Calculated properties

Compound; Symmetry; System; Method; Remark; Result; lab value
MnPdLaGe₂; #119; -; PBEsol; -; "density of states within about 0.4 eV of the Fermi level 0.581 states/eV per atom; spin polarisation near the Fermi level -3.39 %; largest spin moment on one atom 3.359 μB"; -
InIr₂Mg; #225; Cd-on-Mg substitution (Cd_Mg), substituted fraction x = 1/8; r2SCAN+SOC; -; substitution energy 1.31 eV; -
half-Heusler MnNiSb(1 1 0) slab; #216; 10.3 Å slab; MACE-MPA-0 (machine-learned potential); -; surface energy 1.09 J/m2; -
luzonite (Cu₃AsS₄); -; Te-on-As substitution (Te_As), substituted fraction x = 1/5; r2SCAN; -; substitution energy 1.32 eV; -
NiIrY₂; #225; neutral Y vacancy (V_Y), 32-atom cell, μ_i = μ_i(pure element); r2SCAN+rVV10; -; formation energy 3.44 eV; -
NbMo3S4Se4; Cm; sheet, 2 layers; BEEF-vdW; -; calculated band gap 0.00 eV; -
Cr3Al4; I4/mmm; (100) surface, 6.0 Å film; MVS; doubtful: the cells may be in different spin or electronic states, so their differences needn't come from the stated change; "density of states within about 0.2 eV of the Fermi level 0.612 states/eV per atom; spin polarisation near the Fermi level 1.83 %"; -
Ga₄TeSeS₂; #6; nanosheet, 1 monolayer; evGW0@PBEsol; -; calculated smallest direct gap 3.081 eV; -
NiV; #123; -; WC; -; "density of states within about 0.2 eV of the Fermi level 0.907 states/eV per atom; mean Fermi velocity 3.677 10⁵ m/s"; -
M-TaYO₄(1 1 0) slab; #15; 4.7 Å slab; PBEsol; -; calculated smallest direct gap 4.508 eV; bulk TaYO4 (C2/c): band gap = 5.0 eV (transmittance)
CdMgSe₂; #26; neutral Se vacancy (V_Se) (site 1 of 2), 32-atom cell, μ_i = μ_i(pure element); PBEsol; -; formation energy 3.07 eV; -
Sn₂Ge₃SiN₈; #160; neutral Sn vacancy (V_Sn) (6-fold site), 28-atom cell, μ_i = μ_i(pure element); AM05; doubtful: it includes the strain energy of another functional's geometry; formation energy 6.92 eV; -
AgYMg₂; #63; -; HISS; -; density of states within about 0.4 eV of the Fermi level 0.492 states/eV per atom; -
ZnLa₃O; #74; neutral antisite La on the Zn sublattice (La_Zn), 30-atom cell, μ_i = μ_i(pure element); PET-OMat-S (machine-learned potential); -; formation energy 1.00 eV; -
GaIn₃Se₂S₂; #6; neutral antisite Ga on the In sublattice (Ga_In) (next to 1 In, 1 S and 2 Se), 32-atom cell, μ_i = μ_i(pure element); PET-OMAD-S+D3(BJ) (machine-learned potential); -; formation energy -0.22 eV; -
Ru₄VHf₅(1 0 1) slab; #123; 12.6 Å slab; r2SCAN; "not the ground state; doubtful"; surface energy 2.85 J/m2; -
Sn₂W₄TeS₇Se₄; #1; two dopants in close proximity; rVV10; doubtful: the reference from which the result counts may be unsound; interaction energy of the pair (negative for attraction) 0.542 eV; -
Cu₄GdYb; #119; -; r2SCAN; 4f moments left out; magnetic moment 1.24 μB/atom; -
Co₃Si; #194; Ru-on-Co substitution (Ru_Co), substituted fraction x = 1/18; r2SCAN+rVV10; -; substitution energy 0.23 eV; -
IrCuAl6; P4/mmm; neutral Ir vacancy, 32-atom cell; r2SCAN; -; "mean outward shift of the defect site's first shell of neighbours 0.011 Å; largest shift of a host atom 0.303 Å"; -
Ga₃PtSr(1 0 0) slab; #107; 13.1 Å slab; r2SCAN; -; work function 3.80 eV; -
RbKScSbTe4; P2/m; -; PET-OMAD-S+D3(BJ) (machine-learned potential); -; "shear modulus (Hill average) 20.65 GPa; Young's modulus (Hill average) 51.67 GPa; highest zone-centre vibration of the computed cell 213.0 cm⁻¹; energy of mixing from K2ScSbTe4 and Rb2ScSbTe4 in the P2/m structure 7.062 meV/atom; Poisson's ratio (Hill average) 0.251; longitudinal speed of sound in a polycrystal 3.462 km/s"; -
FeCrLa₂B₈; #38; -; r2SCAN; -; "density of states within about 0.4 eV of the Fermi level 0.202 states/eV per atom; spin polarisation near the Fermi level 29.21 %; largest spin moment on one atom 2.096 μB"; -
Hf3VTe8; R-3m; sheet, 2 layers; r2SCAN+D3(BJ); doubtful; largest spin moment on one atom 1.922 μB; -
BP; #136; -; PBEsol; -; formation energy -0.29 eV/atom; BP (F-43m): formation enthalpy = -115 kJ/mol (give or take 0.024, from β-rhombohedral boron and white phosphorus, at 298 K, by fluorine combustion calorimetry)
NbNa₃Se₄; #217; neutral antisite Nb on the Na sublattice (Nb_Na), 32-atom cell, μ_i = μ_i(pure element); SevenNet-l3i5+D3(BJ) (machine-learned potential); -; formation energy 2.70 eV; -
ZnNiPtHf; #119; -; HSE06; -; calculated band gap 0.00 eV; -
AlB2-type YB2; P6/mmm; (10-11) surface, 6.8 Å film; LDA; -; work function 3.67 eV; -
KB₂TaO₆; #31; -; HSE06; -; "calculated widest gap near the Fermi level 5.290 eV; calculated gap between filled and empty levels 5.290 eV"; -
Nb₂Sr₂BaO₈; #160; -; r2SCAN; -; formation energy -3.18 eV/atom; -
SrBaSbI(112̄0) slab; #160; 7.3 Å slab; HSE06; -; ionization potential 3.55 eV; -
wolframite-type MoNiO₄; -; -; AM05; not the ground state; calculated gap between filled and empty levels 0.199 eV; -